| Compound | Space group | Case | Method | Remark | Result | observed |
|---|---|---|---|---|---|---|
| Al2HfO6Sr | P4/mmm, No. 123 | - | PBE | - | calculated band gap 2.1 eV | - |
| NiSi2Ti | Pmn2_1, No. 31 | - | PBE | - | near-Fermi-level density of states (DOS, window half-width ≈ 0.2 eV) 0.359 states/eV per atom | - |
| Cs4As3Cl3 | Cm | -1% biaxial strain in the (001) plane | PBEsol | - | calculated direct band gap 0.470 eV | - |
| S2SeSn3 | P-3m1, No. 164 | shear strain of +1.8% between the [0001] and [1-100] directions | PBE | - | calculated band gap 0.0 eV | - |
| HfO6PbSrTi | I-4, No. 82 | -1% (100) biaxial strain | PBEsol | doubtful | effective mass of electrons 0.81 m₀ | - |
| Al2Mo | P4/mmm, No. 123 | +1.5% (001) biaxial strain | PBE | - | volume 20 Å3/atom | - |
| Ba2BiO6Ta | R-3, No. 148 | -1% (0001) biaxial strain | PBE | - | lattice parameter a 6.093 angstrom; c lattice constant 15.02 angstrom; ρ 7.848 g/cm^3; avg. NN distance rNN 2.189 angstrom; minimum first-shell coordination distance d_min of Ta 2.009 angstrom; distance from tantalum to the furthest atom in its first coordination sphere 2.009 angstrom | - |
| Ge2IrRu7Si6 | Pm, No. 6 | - | PBE | - | ρ 8.970 g/cm^3; avg. NN distance rNN 2.458 angstrom; lattice parameter a 5.824 angstrom; lattice parameter b 3.001 angstrom; c lattice constant 12.86 angstrom; β angle of the conventional unit cell 90.43 degrees | - |
| Cs2SnI6 | Fm-3m | -0.75% uniaxial strain along [111] | TPSS | doubtful | hole conductivity effective mass (directional harmonic mean) 1.007 m₀ | - |
| CdNa2Pb | F-43m, No. 216 | - | LAK | - | near-Fermi-level density of states (DOS, window half-width ≈ 0.2 eV) 0.141 states/eV per atom | - |
| GeNi6Pd2Si7 | Pm, No. 6 | - | MACE-MPA-0 (machine-learned potential) | - | bulk modulus B 154 GPa | - |
| O6P2Zn | Cc, No. 9 | ε_[010] = -1%, uniaxial | PBEsol | - | volume 13 Å3/atom | unstrained O6P2Zn (Cc): volume = 13.17 Å³/atom (293 K, diffraction) |
| GeLuO8SiTa | I-4m2, No. 119 | - | SevenNet-0 (machine-learned potential) | without LO-TO splitting | highest-frequency Γ mode without LO–TO splitting 885 cm^-1 | - |
| ZrSn3S8 | - | sheet, +0.75% uniaxial strain in its plane, at right angles to a shortest lattice vector | PBE | - | hole conductivity effective mass (directional harmonic mean) 0.378 m₀; strain energy 0.282 meV atom⁻¹; uniaxial stress as force per unit width (positive for tension) 0.431 N/m | - |
| CoCu | Pmmn, No. 59 | - | RPBE | - | magnetic moment per atom 0.8 μB per atom | - |
| FeMnNi3Pd3 | P4mm, No. 99 | -1% (001) biaxial strain | LDA | - | magnetic moment per atom 1.1 μB per atom | - |
| Cd2O5Zn3 | Immm, No. 71 | under an applied pressure of 4 GPa | PBE | - | volume 12 Å3/atom | - |
| CuLi2NaO2 | I4mm, No. 107 | -1.5% (001) biaxial strain | SevenNet-l3i5 (machine-learned potential) | - | strain energy 1.622 meV atom⁻¹; average of the two in-plane principal stresses (tension taken as positive) -1.452 GPa | - |
| Ba2O6SnTi | Pmm2, No. 25 | ε_[001] = -0.8%, uniaxial | PBE | doubtful | hole conductivity effective mass (directional harmonic mean) 1.149 m₀ | - |
| GeO8SiSn2 | Cmm2, No. 35 | +1% (001) biaxial strain | PBE | - | distance from oxygen to the furthest atom in its first coordination sphere 2.071 angstrom; strain perpendicular to the (001) plane -0.570 % | - |
| WMoSe3Te | - | sheet, +0.75% uniaxial strain in its plane, at right angles to a shortest lattice vector | RPBE | - | hole conductivity effective mass (directional harmonic mean) 0.557 m₀ | - |
| AlGaIn2P4 | P3m1, No. 156 | - | PBE0@PBE | - | calculated band gap 2.1 eV | Al0.25Ga0.25In0.5P (alloy, F-43m): band gap = 2.25 eV (disordered alloy, at direct-indirect crossover composition) |
| BiClO | P4/nmm, No. 129 | constrained to the YOCl lattice | vdW-DF-cx | - | effective mass of electrons 0.29 m₀ | - |
| CuMnO2 | P-1, No. 2 | - | LDA+U | doubtful | hole conductivity effective mass (directional harmonic mean) 2.282 m₀ | - |
| Ca2MnO6Ti | P4/mmm, No. 123 | under an applied pressure of 4 GPa | LDA | not the ground state; doubtful | near-Fermi-level density of states (DOS, window half-width ≈ 0.2 eV) 0.100 states/eV per atom; spin polarization near the Fermi level 77.71 % | - |
| As4Cr3Mn | P2/m, No. 10 | - | PBEsol | - | volume 15 Å3/atom | - |
| BrSbW | P-6m2, No. 187 | - | r²SCAN | - | near-Fermi-level density of states (DOS, window half-width ≈ 0.2 eV) 0.663 states/eV per atom | - |
| cristobalite-type BO4P | - | - | PBE | - | modulus of rigidity (Hill average) 60.85 GPa; Hill Young's modulus EH 135.3 GPa; second-order elastic constant C11 147.9 GPa; second-order elastic constant C12 -37.25 GPa; second-order elastic constant C13 43.75 GPa | - |
| GaInMgO4 | Imma, No. 74 | - | LDA | - | hole conductivity effective mass (directional harmonic mean) 1.349 m₀ | - |
| BGa2InN4 | P3m1, No. 156 | - | r²SCAN | - | volume 11 Å3/atom | - |
| Ga2CO | P3m1 | - | PBE | - | near-Fermi-level density of states (DOS, window half-width ≈ 0.2 eV) 0.121 states/eV per atom | - |
| FNTa | Cmmm, No. 65 | - | PBE | - | near-Fermi-level density of states (DOS, window half-width ≈ 0.2 eV) 0.413 states/eV per atom | - |